First-principles data

CoNi2Cu4 (space group R-3m) by r²SCAN -> formation energy from the elements 0.02 eV/atom
Ag2SnBr4 (space group I4/mmm) by r²SCAN+rVV10 -> formation energy from the elements -0.56 eV/atom
YAG (yttrium aluminium garnet) by SCAN -> formation energy from the elements -3.62 eV/atom; vs experiment: formation enthalpy = -7177 kJ/mol (298 K, calorimetry)
Mo3S7Br4 (space group C2/m) by r²SCAN+D4 -> formation energy from the elements -0.69 eV/atom
lithium gallium ditelluride (LiGaTe2) (space group Pna2_1) by r²SCAN+rVV10 -> formation energy from the elements -0.71 eV/atom
ScTa2WC4 (space group P4/mmm) by r²SCAN -> formation energy from the elements -0.53 eV/atom
HoPSe4 (space group P-1) by r²SCAN+rVV10 -> formation energy from the elements -0.98 eV/atom
BaIn2Te2 (space group R-3m) by optB86b-vdW -> formation energy from the elements -0.84 eV/atom